First-principles data

[GGA-PBEsol] Ti2TaVS8 (Cmm2): volume per atom = 18.7 A^3/atom
[PBE+U] MnSn9O20 (manganese tin oxide) (C2/m): volume per atom = 12.3 A^3/atom
[PET-MAD-S 1.6 (machine-learned potential)] Na-Pt-Al compound NaPt3Al (P6/mmm): volume per atom = 17.1 A^3/atom
[GGA-PBEsol] L10 CoPt (P4/mmm), at 4.5 GPa: volume per atom = 12.7 A^3/atom [measured: CoPt (P4/mmm) at ambient pressure: volume = 13.34 Å³/atom (diffraction)]
[rev-vdW-DF2] In2Al4N5Sb (P3m1), -1% equibiaxial strain in (0001): volume per atom = 14.3 A^3/atom
[BLYP] L12 AuCu3 (Pm-3m), -1.6% equibiaxial strain in (001): volume per atom = 14.2 A^3/atom [measured: unstrained AuCu3 (Pm-3m): volume = 13.08 Å³/atom (diffraction)]
[GGA-PBE] Sr2ZnN2 (I4/mmm): volume per atom = 19.4 A^3/atom [measured: volume = 19.24 Å³/atom (diffraction)]
[SevenNet-l3i5 (machine-learned potential)] Sr2NbRuO6 (strontium niobium ruthenium oxide) (I4/m): volume per atom = 13.1 A^3/atom
[PET-OMAD-S (machine-learned potential)] Ba2BiTaO6 (barium bismuth tantalum oxide) (R-3): volume per atom = 15.6 A^3/atom
[EDIP (force field)] 27R-SiC (R3m), -2.4% equibiaxial strain in (0001): volume per atom = 10.0 A^3/atom [measured: unstrained SiC (27-layer polytype, R3m): volume = 10.34 Å³/atom (diffraction)]
[GGA-PBE] Y4Fe16B3C (P-6m2): volume per atom = 12.9 A^3/atom
[LDA] RbNaPb2F6 (rubidium sodium lead fluoride) (P4/mmm): volume per atom = 18.9 A^3/atom